Cs2I6Te (space group #225) by PBEsol => Hill-averaged Poisson ratio 0.281, polycrystalline longitudinal sound velocity 2.003 km s⁻¹, aggregate shear-wave velocity V_S 1.107 km s⁻¹, Debye temperature from elastic constants 104.4 K
CMo3N5Zr3 (space group #156) by PBE => D(E) averaged from about 0.4 eV below to about 0.4 eV above E_F 0.543 states/eV per atom
Ag2Al8PtRu (space group #5) by revPBE => V/N 17.0 Å^3/atom
CrSe4Ta (space group #65) by PBEsol => ΔE_f -0.48 eV/atom
ordered Ba0.5Sr0.5Ga4 (space group #12), +2% uniaxial strain along [100], other dimensions held by PBE => average distance from each atom to its closest neighbor 2.824 Å, minimum first-shell distance around Ba 3.517 Å, longest center-to-vertex distance in the Ba coordination polyhedron 3.641 Å
AuMgTa2 (space group #47) by MACE-MPA-0 (machine-learned potential) => ΔE_f 0.13 eV/atom
CdO3SnZn (space group #25) by PBEsol => ΔE_f -1.10 eV/atom
rutile CoF2 by PBEsol => computed E_g (direct) 0.328 eV
MnP-type FeP (space group #62) by PBE (remark: doubtful) => D(E) averaged from about 0.2 eV below to about 0.2 eV above E_F 0.227 states/eV per atom
C5HfWZr3 (space group #160), +1.5% uniaxial strain along [11-20] by PET-OMAD-S (machine-learned potential) => elastic strain energy 3.017 meV per atom, axial stress under uniaxial loading (tensile positive) 5.349 GPa
Ca2O6RuTi (space group #123) by PBEsol => V/N 11.4 Å^3/atom
hcp Tl by PBEsol (remark: without LO-TO splitting) => maximum zone-center phonon frequency (no LO-TO splitting) 90 cm⁻¹
Co3Fe4Pd (space group #65) by PET-OMat-S (machine-learned potential) => V/N 12.1 Å^3/atom
Cd3SSeTe (space group #156) by PBE (remark: doubtful) => length of lattice vector c 10.85 Å
Ga5InN6 (space group #8), +1% uniaxial strain along [001] by GLLB-SC => effective mass of electrons 0.16 m₀
ordered Mg0.5Zn0.5O (space group #166), +0.5% uniaxial strain along [11-20] by MACE-MPA-0 (machine-learned potential) (remark: without LO-TO splitting) => maximum zone-center phonon frequency (no LO-TO splitting) 542 cm⁻¹
Ni3PdPt4 (space group #99) by EAM (force field) => V/N 13.3 Å^3/atom
C2SiTi (space group #186), on the lattice of MoSiC2 by PBE => average distance from each atom to its closest neighbor 1.933 Å, average Ti-site bond length (4 nearest neighbors) 2.040 Å
P2TiV (space group #44) by PBE => net spin moment 0.07 Bohr magnetons per atom
Nb2Se7Ta2Te, ultrathin sheet by PBEsol => average distance from each atom to its closest neighbor 2.598 Å, geometric thickness (center to center of the outermost atoms) 3.587 Å, unit-cell parameter a 6.906 Å, b 11.96 Å, average Te-site bond length (3 nearest neighbors) 2.789 Å
CN3Nb4 (space group #42) by PBEsol => D(E) averaged from about 0.4 eV below to about 0.4 eV above E_F 0.348 states/eV per atom
CdCuO3Zn (space group #44) by MACE-MPA-0 (machine-learned potential) (remark: doubtful: it relaxed to a cell whose proportions differ from the given one's by over 8%) => V/N 13.4 Å^3/atom
ordered As2Se0.5S0.5 (space group #7) by MACE-MPA-0 (machine-learned potential) (remark: doubtful: it includes the strain energy of another functional's geometry) => ΔE_f 0.05 eV/atom
Mn3NiV8O16 (space group Cm) by PBE+U => ΔE_f -2.36 eV/atom
ordered InP0.75As0.25 (space group #8) by PBEsol => V/N 26.1 Å^3/atom
cubic Al3Ti by EAM (force field) => Hill shear modulus 57.99 GPa, aggregate Young's modulus Y (VRH) 150.4 GPa, relative energy vs. the I4/mmm polymorph -14.23 meV per atom, Hill-averaged Poisson ratio 0.297, polycrystalline longitudinal sound velocity 7.894 km s⁻¹, aggregate shear-wave velocity V_S 4.244 km s⁻¹ [experiment: Al3Ti (tI8, I4/mmm): shear modulus = 93 GPa (polycrystal, average of single-crystal constants); Al3Ti (I4/mmm): Young's modulus = 215 GPa, Poisson's ratio = 0.196 (ultrasonic pulse echo)]
AgHf2 (space group #139) by LDA (remark: without LO-TO splitting) => maximum zone-center phonon frequency (no LO-TO splitting) 163 cm⁻¹
Bi3NiO6 (space group #159) by r2SCAN => maximum atom-resolved spin moment 1.670 Bohr magnetons
LaLi3 (space group #225) by vdW-DF-cx => ΔE_f 0.23 eV/atom
ordered W0.5Mo0.5B2 (space group #164) by MACE-MPA-0 (machine-learned potential) => V/N 9.3 Å^3/atom
AgZr2 (space group #139) by EAM (force field) (remark: doubtful: it relaxed to a cell whose proportions differ from the given one's by over 8%) => V/N 21.4 Å^3/atom [experiment: volume = 21.08 Å³/atom (diffraction)]
AsGa3N2 (space group #156) by TPSS (remark: doubtful) => D(E) averaged from about 0.4 eV below to about 0.4 eV above E_F 0.128 states/eV per atom